First-principles data

## wurtzite InAs (space group #186)
PBE0 results
calculated band gap: 1.10 eV
experimental value: InAs (wurtzite, P63mc): band gap 0.48 eV (nanostructure, 10 K, polarized photocurrent spectroscopy)

## rhombohedral Mg2Fe3Ga intermetallic (space group #166)
AM05 results
calculated band gap: 0.00 eV

## wurtz-stannite MgCu2SiSe4, uniaxial [010] strain of +1%, laterally clamped
hybrid DFT (HSE06) results
calculated band gap: 2.11 eV

## orthorhombic ordered InGaSn0.5Ge0.5Se3 (space group #38), ε_biax = +2.25% in the (001) plane, all other strains zero
DFT-PBEsol results
calculated band gap: 0.00 eV

## Cs5KP2 (space group P-6m2)
hybrid DFT (HSE06) results
calculated band gap: 0.35 eV

## trigonal Ti3Ru4Pt2Al3 intermetallic (space group #164)
TM results
calculated band gap: 0.00 eV

## cubic plutonium bismuth nitride Pu4BiN3 (space group #221)
hybrid DFT (HSE06) results
calculated band gap: 0.00 eV

## tetragonal La2Ru3CoZn4 intermetallic (space group #115)
HSE12s results
calculated band gap: 0.00 eV

## triclinic C10H6Br2N2O4 (space group #2)
optB88-vdW results
calculated band gap: 1.31 eV

## tetragonal strontium lead sulfide Sr3PbS4 (space group #123), at the lattice parameters of Sr3CaS4
DFT-PBEsol results
calculated band gap: 1.19 eV

## tetragonal barium lanthanum titanium oxide BaLaTi2O6 (space group #123), 15 GPa
DFT-PBEsol results
calculated band gap: 0.00 eV

## C2H6Zn (space group P21/c), on the lattice of C2H6Cd
r2SCAN+D3(BJ) results
calculated band gap: 4.69 eV

## tetragonal CoPt2Pd2 intermetallic (space group #139), 10 GPa
DFT-PBEsol results
calculated band gap: 0.00 eV

## orthorhombic Si2CN4 (space group #41), ε_biax = -4.5% in the (010) plane, all other strains zero
hybrid DFT (HSE06) results
calculated band gap: 5.73 eV

## tetragonal Cu3Sn intermetallic (space group #139)
HISS results
calculated band gap: 0.00 eV
experimental value: Cu3Sn (Cmcm): band gap 0 eV (metallic, no gap)

## LiTiPtGa (space group P-43m)
LDA (VWN) results
calculated band gap: 0.00 eV

## trigonal Co2Mg3 intermetallic (space group #164), at the lattice parameters of Co2In3
rMS-RPBEl results
calculated band gap: 0.00 eV

## orthorhombic Hf3Ni intermetallic (space group #63)
BLYP results
calculated band gap: 0.00 eV

## trigonal BeHg5S4Te2 (space group #156)
WC results
calculated band gap: 0.00 eV

## monoclinic Li2GeSe3 (space group #9)
sX-LDA results
calculated band gap: 2.25 eV

## monoclinic ruthenium oxide RuO4 (space group #15), biaxially strained by -2% in the (001) plane
DFT (LDA) results
calculated band gap: 2.56 eV

## monoclinic indium aluminum phosphide In5AlP6 (space group #12)
GAM results
calculated band gap: 0.00 eV

## rhombohedral Li3CrO3H3 (space group #146)
PBEsol+DMFT results
calculated band gap: 1.71 eV

## tetragonal zirconium selenide ZrSe2 (space group #129)
hybrid DFT (HSE06) results
remark: doubtful
calculated band gap: 0.62 eV
experimental value: ZrSe2 (P-3m1): band gap 1.18 eV

## orthorhombic barium indium oxide Ba7In3O2 (space group #65)
hybrid DFT (HSE06) results
calculated band gap: 0.00 eV

## tetragonal Ta5Co4Mo intermetallic (space group #123)
hybrid DFT (HSE06) results
calculated band gap: 0.00 eV

## tetragonal ordered In0.2Al0.8P0.4As0.6 (space group #119)
DFT-PBEsol results
calculated band gap: 1.20 eV

## orthorhombic TaIr2Co intermetallic (space group #38), at the lattice parameters of MoIr2Co
hybrid DFT (HSE06) results
calculated band gap: 0.00 eV

## orthorhombic bismuth niobium selenide BiNbSe4 (space group #52)
DFT-PBEsol results
calculated band gap: 0.00 eV

## monoclinic hafnium platinum sulfide HfPtS4 (space group #12)
rev-vdW-DF2 results
calculated band gap: 0.47 eV

## tetragonal Pd5Cu4 intermetallic (space group #139), biaxially strained by -1% in the (100) plane
hybrid DFT (HSE06) results
calculated band gap: 0.00 eV

## tetragonal copper scandium telluride CuScTe2 (space group #122)
DFT (LDA) results
calculated band gap: 1.00 eV